Calculated properties

Formula  Space group  experiment  Method  ΔE_f [eV atom⁻¹]
zirconium triselenide (ZrSe3)  #11  -  HSEsol  -1.26
hexagonal dinickel phosphide  -  formation enthalpy = -44 kcal/mol (298 K)  HSE06+D3  -0.66
diplatinum silicide (Pt2Si)  #139  formation enthalpy = -190 kJ/mol (298.15 K, calorimetry)  DFT (PBEsol)  -0.75
epsilon-Cu3Sn  #63  Cu3Sn (ε): formation enthalpy = -30 kJ/mol  OFR2  0.02
molybdenum boron carbide (Mo2BC)  #63  -  BEEF-vdW  -0.26
sulvanite copper niobium selenide  #215  -  optB88-vdW  -0.50
malayaite (CaSnSiO5)  -  -  DFT (r2SCAN)  -2.75
Ba2SmInSe5  #36  -  rev-vdW-DF2  -1.68
scheelite-type CaMoO4  I41/a  formation enthalpy = -372.3 kcal/mol (298 K)  DFT (LDA)  -2.85
Co2MnGe  Fm-3m  formation enthalpy = -126.4 kJ/mol (powder, 298 K, high-temperature direct synthesis calorimetry)  RPBE  -0.23
C11b tungsten silicide  -  formation enthalpy = -22.2 kcal/mol (298 K)  HSE06+D3  -0.53
braunite Mn7SiO12  -  formation enthalpy = -4260 kJ/mol (braunite, 298.15 K)  HSEsol  -2.18